Cu2CdGeTe2Se2 (space group C2)
functional: DFT-r2SCAN
bulk modulus: 57 GPa

ordered Sr0.5Ca0.5CO3 (space group Pmc21)
functional: r²SCAN+rVV10
bulk modulus: 75 GPa

PtAlGe (space group F-43m)
functional: DFT-r2SCAN
bulk modulus: 139 GPa

Sc4Bi3Se (space group Cmmm)
functional: r²SCAN+rVV10
bulk modulus: 70 GPa

Bi4V2O11 (space group P21/c)
functional: DFT-r2SCAN
bulk modulus: 49 GPa

Mg3BeTe4 (space group P-43m)
functional: DFT-r2SCAN
bulk modulus: 42 GPa

BaSi(PO4)2 (space group C2/m)
functional: DFT-r2SCAN
bulk modulus: 90 GPa

ScGa2 (space group Cmmm)
functional: DFT-r2SCAN
bulk modulus: 82 GPa

Sr2AuSb (space group Fm-3m)
functional: DFT-r2SCAN
bulk modulus: 41 GPa

YbRhSn (space group P-62m)
functional: r²SCAN+rVV10
bulk modulus: 107 GPa

Hf2Fe3Ir (space group P63/mmc)
functional: DFT-r2SCAN
bulk modulus: 181 GPa

Nb3Te4 (space group P63/m)
functional: DFT-PBEsol
bulk modulus: 69 GPa
experiment: bulk modulus 70 GPa (synchrotron powder X-ray diffraction in a diamond anvil cell)